With PBE, we obtain for WMo2Si6(010) surface in Immm, orthorhombic (7.8 Å film) (remark: doubtful: it includes the strain energy of another functional's geometry) an E_surf of 2.42 J m-2.
With PET-OMat-S (machine-learned potential), we obtain for a Zr-on-Sn substitution in TiSn2S6 in P-3m1, trigonal (1 in 8) (remark: doubtful: it includes the strain energy of another functional's geometry) a substitution energy E_sub of -2.93 eV.
Calculations on a Sn-on-Cr substitution in CuCrS2 (copper chromium disulfide) in R3m, rhombohedral (1 in 7) with r2SCAN+rVV10 yield a net spin magnetic moment per cell of 17 Bohr magnetons and a maximum local spin moment of 2.712 Bohr magnetons.
With r2SCAN, we obtain for Mg2ZnSi2(001) surface in P2/c, monoclinic (10.0 Å film) an E_surf of 0.76 J m-2.
Calculations on a nanosheet of BiSb3S3Te3 in Cm, monoclinic (1 layer) with HSE06@PBE (remark: doubtful) yield a VBM depth below vacuum of 5.05 eV.
Calculations on ordered TiTa0.5Nb0.5Si4 in Pm, monoclinic with WC yield a mean density of states in a window of roughly ±0.4 eV centred on EF of 0.411 states/eV per atom.
Calculations on LiF in Fm-3m with PBEsol yield a volume per atom of 8.0 Å³ per atom. Measurements on it find a volume of 8.17 Å³/atom (diffraction).
Calculations on ordered Si0.5Ge0.5(11-20) surface in P-3m1, trigonal (11.9 Å film, hydrogen-capped) with revTPSS yield a CBM depth below vacuum of 3.55 eV.
With PBEsol+D3(BJ), we obtain for a nanosheet of ordered ZnSnSe1.5Te1.5 in Cm, monoclinic (2 layers) a mean density of states in a window of roughly ±0.2 eV centred on EF of 0.348 states/eV per atom.
With rev-vdW-DF2, we obtain for FeC2N2Te2 in C2/m, monoclinic (remark: doubtful) a conduction-band effective mass of 0.56 m0.
Calculations on ordered Mg1.5Zn0.5SO in Cmmm, orthorhombic with SevenNet-0 (machine-learned potential) yield an incompressibility of 99 GPa.
Calculations on ordered MgSnSi0.5Ge0.5O5 in Cm, monoclinic with PBE yield a conduction-band effective mass of 0.31 m0.
Calculations on the (100) surface of Li2Bi2Se3S in Imm2 (5.6 Å film) with PBE0@PBE yield a computed band gap Eg of 2.22 eV.
Calculations on a nanosheet of ordered GaSb0.5As0.5 in P4mm, tetragonal (3 layers) with PBE+D3(BJ) yield a computed band gap Eg of 0.00 eV. In the lab, bulk GaSb0.5As0.5 (alloy, F-43m) shows a band gap of 0.81 eV.
Calculations on ordered Sc0.5In0.5N(110) surface in P4/mmm, tetragonal (9.2 Å film) with LDA yield a workfunction of 4.31 eV.
With r2SCAN, we obtain for B20 cobalt monogermanide(001) surface (6.9 Å film) a mean nearest-neighbor separation of 2.349 Å, a film thickness (nucleus to nucleus) of 5.654 Å and a shortest interatomic distance d_min of 2.323 Å.